DFT-PBEsol predicts that Fe4Pt6CoNi (P4/mmm, tetragonal) (P = 6 GPa) has a volume of 12.9 Å³ per atom.
vdW-DF2 predicts that ordered ZnS0.25Se0.25Te0.5 (C2/m, monoclinic) has a volume of 24.2 Å³ per atom.
DFT-r2SCAN gives Hf2GaC (R3m, rhombohedral) (P = 8 GPa) a volume of 15.5 Å³ per atom.
MS0 predicts that FeIr2Al3 (P4/mmm) has a volume of 12.7 Å³ per atom.
r²SCAN+D3(BJ) gives C38H52N2S2 (P-1, triclinic) (remark: doubtful: the cell isn't fully relaxed) a volume of 8.5 Å³ per atom. Experiment gives it a volume of 8.95 Å³/atom (100 K, diffraction).
PET-OMat-S (machine-learned potential) gives MnZnF4 (P21212, orthorhombic) a volume of 12.8 Å³ per atom.
DFT-PBEsol predicts that CaCoF5 (Immm) (remark: doubtful: it relaxed to a cell whose proportions differ from the given one's by over 8%) has a volume of 14.5 Å³ per atom.
DFT-PBEsol predicts that Rb2PbCd2Se4 (C2/m, monoclinic) (P = 6 GPa) has a volume of 26.0 Å³ per atom.
SevenNet-l3i5 (machine-learned potential) gives bismuth orthotantalate (Cmc21, orthorhombic) a volume of 14.6 Å³ per atom. When BiTaO4 (Pnna) is measured, the volume is 13.72 Å³/atom (diffraction).
DFT-r2SCAN gives PbZrO3 (Pbam) (+1% biaxial strain in the (001) plane) a volume of 14.6 Å³ per atom. Experiment gives unstrained PbZrO3 (Pbam) a volume of 14.27 Å³/atom (100 K, diffraction).
rev-vdW-DF2 gives TiSn2VSe3S5 (Pm) a volume of 22.0 Å³ per atom.
DFT-r2SCAN gives MgBe2Zn2S5 (R3m, rhombohedral) (under biaxial strain of -2% in the (10-10) plane) a volume of 17.6 Å³ per atom.